Calculated properties

Within r2SCAN meta-GGA, Hf₁₂SrS₈ (P2/m, no. 10) is found to have a cell volume per atom of 20.9 Å³/atom.
Within r²SCAN+rVV10, AlVO4 (C2/m) is found to have a cell volume per atom of 10.5 Å³/atom.
Within revTPSS, Pt₃Mg (Pm-3m, no. 221) is found to have a cell volume per atom of 14.9 Å³/atom. Experiment gives Pt3Mg (P4/mmm) a volume of 14.00 Å³/atom (diffraction).
Pd₂BiTe₂ (P6₃/mmc, no. 194) was studied in r2SCAN meta-GGA, where its cell volume per atom equals 24.6 Å³/atom.
Within r2SCAN meta-GGA, TbNdCs₂Te₄ (Pmma, no. 51) is found to have a cell volume per atom of 41.0 Å³/atom.
HfLa₂O₅ (Pnma, no. 62) was studied in HSE06 hybrid DFT, where its cell volume per atom equals 16.3 Å³/atom.
Heusler Pd2TiSn (Fm-3m) was studied in r2SCAN meta-GGA, where its cell volume per atom equals 16.5 Å³/atom.
Within r2SCAN meta-GGA, Ga₁₁ZnHf₄ (P4mm, no. 99) is found to have a cell volume per atom of 16.6 Å³/atom.
Within HSE06 hybrid DFT, AuCuBaO₄ (C2/c, no. 15) is found to have a cell volume per atom of 14.2 Å³/atom.
Within r2SCAN meta-GGA, Ti₃GaKO₈ (P2/m, no. 10) is found to have a cell volume per atom of 11.6 Å³/atom.
Within r2SCAN meta-GGA, pyrochlore In₂Pt₂O₇ is found to have a cell volume per atom of 11.3 Å³/atom.
Within r2SCAN meta-GGA, Hf₂Ti₂C₃H (C2/m, no. 12) is found to have a cell volume per atom of 11.4 Å³/atom.
Within HSE06 hybrid DFT, Sc2Hf5O13 (P1) is found to have a cell volume per atom of 11.3 Å³/atom.
Within r2SCAN meta-GGA, CsTi3O6 (C2/m) is found to have a cell volume per atom of 14.7 Å³/atom.
Within r2SCAN meta-GGA, KBa₂YC₄N₈ (P422, no. 89) is found to have a cell volume per atom of 14.6 Å³/atom.
TaPaRb₂O₆ (P6₃/mmc, no. 194) was studied in r2SCAN meta-GGA, where its cell volume per atom equals 15.9 Å³/atom.
Within r2SCAN meta-GGA, Ag₃Mg₂O₆As (Cm, no. 8) is found to have a cell volume per atom of 14.2 Å³/atom.
BeTe (P4₂/mnm, no. 136) was studied in r²SCAN+rVV10, where its cell volume per atom equals 23.6 Å³/atom.
Within r²SCAN+rVV10, Nb₃FrO₆ (R-3, no. 148) is found to have a cell volume per atom of 17.3 Å³/atom.
V₄FeMn₁₅N₂₀ (P-4, no. 81) was studied in r2SCAN meta-GGA, where its cell volume per atom equals 11.2 Å³/atom.
Within r2SCAN meta-GGA, Al₂Sr₃Si₃O₁₂ (Ia-3d, no. 230) is found to have a cell volume per atom of 11.2 Å³/atom. When it is measured, the volume is 10.96 Å³/atom (diffraction).
AlLaCaSi (Amm2, no. 38) was studied in DFT (PBEsol), where its cell volume per atom equals 25.9 Å³/atom.
IrSn₈Ga₁₅O₄₀ (Pm, no. 6) was studied in r²SCANh, where its cell volume per atom equals 11.8 Å³/atom.
Within r2SCAN meta-GGA, PbInNb₁₆Si₆C₈ (P-6m2, no. 187) is found to have a cell volume per atom of 14.5 Å³/atom.